{"compound": "Cd2InNi3", "space_group": "P6/mmm, #191", "method": "r2SCAN meta-GGA", "atomic volume [Å³/atom]": 16.9}
{"compound": "TaMn2Pd9", "space_group": "I4/mmm", "method": "r2SCAN meta-GGA", "atomic volume [Å³/atom]": 15.1}
{"compound": "Cs2Re2S5", "space_group": "R-3c, #167", "method": "rev-vdW-DF2", "atomic volume [Å³/atom]": 28.9, "experiment": "volume = 29.16 Å³/atom (diffraction)"}
{"compound": "Ga4Sm9", "space_group": "I4/m, #87", "method": "r2SCAN meta-GGA", "atomic volume [Å³/atom]": 27.8, "experiment": "volume = 27.86 Å³/atom (diffraction)"}
{"compound": "In4O9Sc2", "space_group": "P-3c1, #165", "method": "r2SCAN+rVV10", "atomic volume [Å³/atom]": 12.3}
{"compound": "YRu2O6", "space_group": "P-31m", "method": "r2SCAN meta-GGA", "atomic volume [Å³/atom]": 12.4}
{"compound": "InNb4Ti", "space_group": "Cmmm, #65", "method": "r2SCAN meta-GGA", "atomic volume [Å³/atom]": 18.2}
{"compound": "H2LiO4P", "space_group": "Pna2_1, #33", "method": "r2SCAN+rVV10", "atomic volume [Å³/atom]": 9.9, "experiment": "volume = 10.29 Å³/atom (diffraction)"}
{"compound": "P4Pd2Sr3Zn2", "space_group": "P-3m1, #164", "method": "r2SCAN meta-GGA", "atomic volume [Å³/atom]": 21.4}
{"compound": "double perovskite CoO6OsSr2", "space_group": "I4/m, #87", "method": "r2SCAN meta-GGA", "atomic volume [Å³/atom]": 12.1}
{"compound": "GePb4S4Te", "space_group": "R3m, #160", "method": "r2SCAN+rVV10", "atomic volume [Å³/atom]": 26.4}
{"compound": "apatite-type As3Ca5FO12", "method": "r2SCAN meta-GGA", "atomic volume [Å³/atom]": 13.5, "experiment": "As3Ca5FO12 (P-1): volume = 13.46 Å³/atom (diffraction)"}